Calculated properties

[HISS] orthorhombic MgHg4Se4Te (space group Imm2, no. 44): theoretical band gap = 0.63 eV
[SevenNet-0 (machine-learned potential)] full-Heusler AlFeCo2, ε_biax = -2% in the (001) plane: volume = 11.5 Å³ per atom
[HSE06 hybrid DFT] tetragonal Sn3Si7 (space group I-4m2, no. 119): elastic constant C44 = 54.50 GPa, Poisson's ratio (Hill average) = 0.246, Vickers hardness (empirical estimate) = 7.042 GPa, longitudinal speed of sound in a polycrystal = 6.008 km/s, transverse speed of sound in a polycrystal = 3.489 km/s, elastic Debye temperature = 399.8 K
[DFT (PBEsol)] monoclinic Bi2SO6 (space group C2/c, no. 15): mean electron mass = 0.52 electron masses
[PET-MAD-S 1.6 (machine-learned potential)] α-ThSi2-type LaSi2: lowest optical phonon at the zone centre (negative if imaginary) = 103.2 cm⁻¹
[DFT-LDA] tetragonal CdBeGe2As4 (space group I-4, no. 82): energy of formation = -0.08 eV per atom
[PET-MAD-S 1.6+D3(BJ) (machine-learned potential)] cinnabar-type CdTe (space group P3121), +0.5% uniaxial strain along [1-100]: lowest optical phonon at the zone centre (negative if imaginary) = 23.63 cm⁻¹
[PET-OMat-S (machine-learned potential)] rhombohedral InAu3Sc4 (space group R-3m, no. 166), ε_biax = +1% in the (10-10) plane: energy relative to the unstrained cell = 1.698 meV/atom, mean in-plane stress, positive in tension = 1.314 GPa
[DFT (PBEsol)] cubic Pd3VSe4 (space group P-43m, no. 215): density of states within about 0.2 eV of the Fermi level = 1.079 states/eV per atom, elastic constant C11 = 52.23 GPa, elastic constant C12 = 26.13 GPa, elastic constant C44 = -8.61 GPa
[r²SCAN+D3(BJ)] vacancy-ordered double perovskite ZrCs2Br6: static permittivity = 6.4
[rev-vdW-DF2] monoclinic HgAg2SiS2Se2 (space group C2, no. 5): energy of formation = -0.31 eV per atom
[DFT-LDA] tetragonal AlP (space group P4_2/mnm, no. 136), +3% biaxial strain in (100), no Poisson relaxation: energy relative to the unstrained cell = 22.08 meV/atom, mean in-plane stress, positive in tension = 5.322 GPa
[r2SCAN meta-GGA] orthorhombic Al2AgMgSr (space group Imm2, no. 44): resistivity at 300 K = 14.7 μΩ cm
[rev-vdW-DF2] monoclinic GeSSe (space group P2_1/m, no. 11) (remark: without LO-TO splitting): top optical phonon = 329 cm⁻¹
[optB86b-vdW] monoclinic Si3O4 (space group P2_1/c, no. 14) (remark: doubtful: it includes the strain energy of another functional's geometry): energy of formation = -2.17 eV per atom
[TASK] rhombohedral TiSi6C7 (space group R3m, no. 160): theoretical smallest direct gap = 2.032 eV
[r²SCAN+D3(BJ)-ATM] trigonal Zn3SSe2 (space group P3m1, no. 156): energy of formation = -0.89 eV per atom
[LMBJ] orthorhombic AlGa3N4 (space group Amm2, no. 38), +3% strain along the [001] axis, no transverse cell relaxation: theoretical smallest direct gap = 3.117 eV [lab value: AlGa3N4 (alloy, P63mc): band gap 3.95 eV (film, 106 nm, 300 K, spectroscopic ellipsometry)]
[DFT (PBEsol)] monoclinic NbTaAu2Ag4Se3S5 (space group Pm, no. 6): mean electron mass = 0.36 electron masses
[PET-MAD-S 1.6 (machine-learned potential)] monoclinic BiAgKCl6 (space group C2, no. 5): energy of formation = -1.18 eV per atom
[DFT-LDA] rhombohedral VS2 (space group R3m, no. 160), uniaxial strain ε = -2.4% along [1-100]: theoretical band gap = 0.00 eV
[rVV10] PbCl4 (space group I-42m), at 3 GPa (remark: without LO-TO splitting): top optical phonon = 323 cm⁻¹
[G0W0+BSE] trigonal YLaO3 (space group P-3m1, no. 164), at a pressure of 2.5 GPa: refractive index at 589 nm with excitons = 2.159
[PET-MAD-S 1.6 (machine-learned potential)] Pt3Ag2Cu (space group P-3m1), +1% uniaxial strain along [11-20] (remark: without LO-TO splitting): top optical phonon = 236 cm⁻¹